1. nickel (Im-3m): PBE volume per atom 11.0 Å³/atom; vs experimental value: Ni (Fm-3m): volume = 10.94 Å³/atom (293 K, diffraction)
2. Fe₄GeSi₃ (R3): revTPSS (remark: doubtful: it includes the strain energy of another functional's geometry) enthalpy of formation -0.51 eV per atom
3. Ga₅As₂Sb₃ (R3m), under biaxial strain of +2% in the (0001) plane: SevenNet-l3i5+D3(BJ) (machine-learned potential) volume per atom 26.4 Å³/atom
4. ZnSnO₂ (P4mm): vdW-DF-cx lowest zone-center optical phonon frequency (negative if imaginary) 146.2 cm-1
5. barium copper tin selenide (Ama2), under biaxial strain of -1.6% in the (100) plane: PBE (remark: doubtful) mean in-plane stress (negative in compression) -0.815 GPa
6. InGaAlP3 (Cm): PBE calculated minimum vertical band gap 1.476 eV
7. fluorite-type SiO2 (Fm-3m): MACE-MPA-0 (machine-learned potential) energy relative to the P1 phase 1119 meV/atom
8. Hf2S2SeTe (P3m1), +1.2% biaxial strain in the (0001) plane: rev-vdW-DF2 mean density of states in a window of roughly ±0.2 eV centred on EF 0.301 states/eV per atom, E(ε) − E(0) 3.176 meV/atom, mean in-plane stress (negative in compression) 1.732 GPa